| formula | symmetry | system | functional | remark | calculated bandgap energy [eV] | observed |
|---|---|---|---|---|---|---|
| YPt2InP | P4/nmm | at 10 GPa | LAK | - | 0.00 | - |
| tausonite (SrTiO3) | - | +0.75% (001) biaxial strain | GW (G0W0@PBE) | - | 3.25 | unstrained SrTiO3 (Pm-3m): band gap 3.2 eV (bulk) |
| La3Si2 | P4/mbm | under 4 GPa | r²SCAN+D4 | - | 0.00 | - |
| YAlO3 | R-3c | - | HSE06@PBE | - | 6.98 | - |
| PbZnSeTe | R3m | cell parameters taken from PbSnSeTe | GGA-PBE | - | 0.55 | - |
| GeC5Si2 | Cm | +1% uniaxial strain along [100] | HSE06@PBE | - | 2.04 | - |
| InAlP2 | P3m1 | +0.5% biaxial strain in the (0001) plane | HSE06@PBE | - | 2.00 | In0.5Al0.5P (zincblende random alloy, F-43m): smallest direct gap 2.6 eV (film, low-temperature optical absorption) |
| LiNbO2 | P63/mmc | +2% biaxial strain in the (11-20) plane, other dimensions held | LDA (VWN) | - | 1.48 | - |
| zincblende SiGe | - | under 6 GPa | HSE06@PBE | - | 0.96 | Si0.5Ge0.5 (alloy, amorphous): optical gap 1.43 eV (film, hydrogenated a-Si,Ge:H, about 50 at.% Ge, magnetron sputtered, Tauc plot) |
| BiSb3S3Te3 | - | free-standing 2D crystal, in-plane strain: +1.5%, biaxial | HSE | - | 1.08 | - |
| In4ScAlN6 | P3m1 | at 15 GPa | HSE | - | 2.00 | - |
| InAlSb2 | Cm | under uniaxial strain of -1% in the [010] direction | LDA | - | 0.00 | - |
| HfZrW2Mo2 | Imm2 | ε_biax = +2.25% in the (001) plane, all other strains zero | vdW-DF-C09 | - | 0.00 | - |
| NdS | Fm-3m | +2% biaxial strain in the (001) plane | GGA-PBEsol | - | 0.00 | unstrained NdS (NaCl type, Fm-3m): band gap 0 eV (a metal, no gap) |
| Li4ZrO4 | Cmcm | - | HSE | - | 6.11 | - |
| SiC2 | P-3m1 | +1% biaxial strain in the (0001) plane, other dimensions held | PBEsol0 | - | 1.71 | - |
| In3GaP4 | P-43m | under uniaxial strain of -2% in the [110] direction | PBE0@PBE | - | 1.88 | In0.75Ga0.25P (P63mc): band gap 1.6 eV (nanostructure, 10 K, photoluminescence assigned to band-to-band emission) |
| BeZn2S2Se | P3m1 | - | PBE0@PBE | - | 3.62 | - |
| Cd3ZnSe2Te2 | Cm | under uniaxial strain of -3% in the [001] direction | HSE06@PBE | - | 1.29 | - |
| ZrSSe | P3m1 | cell parameters taken from SnSSe | LDA | - | 0.50 | ZrSSe (P-3m1): band gap 1.46 eV (single crystal, n-type, approximate) |
| rocksalt SrTe | Fm-3m | - | HSE06@PBE | - | 2.52 | smallest direct gap 3.6 eV (optical spectroscopy) |
| Hf3Se5Te | - | sheet | GGA-PBEsol | - | 0.38 | - |
| KYS2 | R-3m | - | GGA-PBEsol | - | 2.24 | KYS2 (R-3m): band gap 4.01 eV (doped, band edge in photoluminescence excitation) |
| B3PSb2 | I-4m2 | - | r²SCAN | - | 0.38 | - |
| hexagonal GaP | - | -1.5% (0001) biaxial strain | GW (G0W0@PBE) | - | 2.00 | GaP (P63mc): band gap 2.19 eV (nanostructure, film, 10 K, photoluminescence excitation) |
| ScGaN2 | C2/m | +1% (001) biaxial strain | GGA-PBEsol | - | 1.08 | - |
| GeSi7 | Amm2 | under 1.5 GPa | HSE06@PBE | - | 1.03 | - |
| rutile HfO2 | - | under uniaxial strain of +2.4% in the [100] direction | HSEsol | - | 5.49 | unstrained HfO2 (phase not stated): band gap 5.68 eV |
| cubic Ag2O | Pn-3m | - | HSEsol | - | 1.17 | band gap 1.46 eV (p-type) |
| GaAlSb2 | R3m | - | revPBE | - | 0.22 | - |
| Pr2MoN2O2 | P-6m2 | under 2.5 GPa | GGA-PBE | - | 0.00 | - |
| FePS3 | C2/m | - | HSEsol | not the ground state | 2.65 | - |